DFT results

Within DFT-PBEsol, Zr<sub>3</sub>Cu<sub>3</sub>SiGe<sub>2</sub> in P-62m is found to have a phonon-limited resistivity at 300 K of 81.9 μΩ cm.

Within revTPSS, Sc2RuIn in P4/mmm (at 1 GPa) is found to have a density of states within about 0.2 eV of the Fermi level of 0.350 states/eV per atom and a mean Fermi velocity of 5.853 10⁵ m/s.

Within DFT-r2SCAN, ordered Cd<sub>0.8</sub>Hg<sub>0.2</sub>S<sub>0.2</sub>Se<sub>0.8</sub> in R3m (+1.6% biaxial strain in the (0001) plane, other dimensions held) is found to have a lowest optical phonon at the zone centre (negative if imaginary) of 20.55 cm⁻¹.

Within PET-OMat-S (machine-learned potential), In<sub>6</sub>P<sub>3</sub>SbAs<sub>2</sub> in C2/m is found to have an elastic Debye temperature of 227.7 K.

Within DFT-HSE06, antimony phosphate in Cmcm is found to have a volume of 14.2 Å³ per atom.

Within GW (G0W0@HSE06), W<sub>3</sub>S<sub>5</sub>Se in P3m1 is found to have a theoretical band gap of 1.43 eV.

Bi<sub>7</sub>SbO<sub>12</sub> in P1 was studied in DFT-PBEsol, where its formation energy equals -1.24 eV per atom.

Within r2SCAN+SOC, TaRu<sub>5</sub>Si<sub>4</sub> in P4/mmm (at 4 GPa) is found to have a volume of 12.8 Å³ per atom.

Within HISS+SOC, tetragonal Pt2Ni2AgIrAl6 in I4mm (remark: doubtful: the cell and its end members may not have kept one structure) is found to have an energy of mixing from PtNiAgAl3 and PtNiIrAl3 in the P4mm structure of 31.49 meV/atom.

cubic cesium potassium aluminum chloride Cs2KAlCl6 in Fm-3m, no. 225 was studied in DFT-r2SCAN, where its lowest optical phonon at the zone centre (negative if imaginary) equals 32.82 cm⁻¹, its mean electronic relative permittivity equals 2.593, its long-wavelength refractive index (mean over directions) equals 1.610 and its birefringence (extraordinary less ordinary index) equals 0.000.

Within SevenNet-0 (machine-learned potential), Lu2Mn3NiGe4 in C222 is found to have a formation energy of -0.52 eV per atom.

Li<sub>3</sub>MoS<sub>3</sub>F<sub>3</sub> in R3 was studied in DFT-HSE06, where its theoretical band gap equals 1.26 eV.

Within TASK, Sb4S5 in P21 (remark: doubtful) is found to have an electron effective mass of 1.15 electron masses.

MgHg4S5 in I-4m2 was studied in DFT-HSE06, where its theoretical smallest direct gap equals 0.978 eV.

ordered Hf<sub>0.5</sub>Zr<sub>0.5</sub>PtSe<sub>2</sub>Te<sub>2</sub> in C2/m was studied in rVV10, where its volume equals 26.1 Å³ per atom.

Within DFT-PBEsol, rhombohedral copper tungsten bromide Cu2WBr6 in R-3, no. 148 (remark: doubtful: a missing or small moment may come from starting with too little spin, or none) is found to have a magnetic moment of 0.00 μB per atom.

Within OFR2, Ti<sub>4</sub>PdPt<sub>3</sub>Ge<sub>4</sub> in P-43m is found to have a formation energy of -0.86 eV per atom.

ordered Ga<sub>0.75</sub>Al<sub>0.25</sub>P<sub>0.5</sub>As<sub>0.5</sub> in Pmm2 (at 1.5 GPa) was studied in AK13, where its mean electronic relative permittivity equals 8.440 and its long-wavelength refractive index (mean over directions) equals 2.905.

Within DFT-PBEsol, Nb2W5 in R-3m is found to have a density of states within about 0.2 eV of the Fermi level of 0.414 states/eV per atom, a shear modulus (Hill average) of 126.5 GPa, a Young's modulus (Hill average) of 330.1 GPa, an elastic constant C11 of 446.0 GPa, an elastic constant C12 of 194.0 GPa and an elastic constant C13 of 207.3 GPa.

Within DFT-r2SCAN, ordered Sn<sub>0.25</sub>Si<sub>0.75</sub> in P-4m2 (+3% uniaxial strain along [100], other dimensions held) is found to have an energy relative to the unstrained cell of 9.808 meV/atom and a uniaxial stress, positive in tension of 4.354 GPa.

SrLa2HfO6 in R3 was studied in DFT-HSE06, where its theoretical band gap equals 5.71 eV.

Within DFT-PBEsol, In<sub>2</sub>GaAsSb<sub>2</sub> in Cm is found to have an elastic Debye temperature of 220.2 K.

Within DFT-r2SCAN, AgHg<sub>2</sub>InSe<sub>2</sub>S<sub>2</sub> in Fmm2 is found to have a volume of 27.0 Å³ per atom.

NaHHfF<sub>6</sub> in P1 was studied in DFT-HSE06, where its theoretical band gap equals 9.30 eV.

In2Ga2AlSb5 in I-4m2 was studied in DFT-r2SCAN, where its theoretical band gap equals 0.42 eV.

ordered In<sub>0.8</sub>Ga<sub>0.2</sub>As in Imm2 (-2% uniaxial strain along [100]) was studied in DFT-PBEsol, where its energy relative to the unstrained cell equals 2.708 meV/atom and its uniaxial stress, positive in tension equals -1.618 GPa.

LaTeBr in P4/nmm (on the lattice of LaTeCl) was studied in MS1, where its theoretical band gap equals 0.68 eV.

Within GFN1-xTB (tight binding), 6H-silicon carbide in P6<sub>3</sub>mc (+1% biaxial strain in the (10-10) plane, other dimensions held) is found to have a theoretical band gap of 2.21 eV. Measurements on unstrained SiC (6H, P63mc) find a band gap of 3.0 eV (UV-Vis-NIR transmission).

Within DFT-HSE06, NaCd<sub>2</sub>AlS<sub>4</sub> in I-42m is found to have an elastic constant C13 of 45.14 GPa, an elastic constant C33 of 52.57 GPa, an elastic constant C44 of 27.31 GPa, a Poisson's ratio (Hill average) of 0.347, a longitudinal speed of sound in a polycrystal of 4.639 km/s and a transverse speed of sound in a polycrystal of 2.246 km/s.

Within DFT-HSE06, PdAu<sub>2</sub>InSb<sub>2</sub> in P-4m2 is found to have a density of states within about 0.2 eV of the Fermi level of 0.368 states/eV per atom.

VSeBr in P21/m (at 6 GPa) was studied in rVV10 (remark: doubtful: it relaxed to a cell whose proportions differ from the given one's by over 8%), where its volume equals 19.6 Å³ per atom.

Within SG4, Be<sub>3</sub>CdSe<sub>2</sub>Te<sub>2</sub> in Fmm2 is found to have a hole mass (harmonic mean over directions) of 0.272 m_e, a shear modulus (Hill average) of 31.97 GPa, a Young's modulus (Hill average) of 81.87 GPa, a highest zone-centre vibration of the computed cell of 523.9 cm⁻¹, an energy of mixing from Be2SeTe and Cd2SeTe in the P-4m2 structure of 39.96 meV/atom and a Poisson's ratio (Hill average) of 0.280.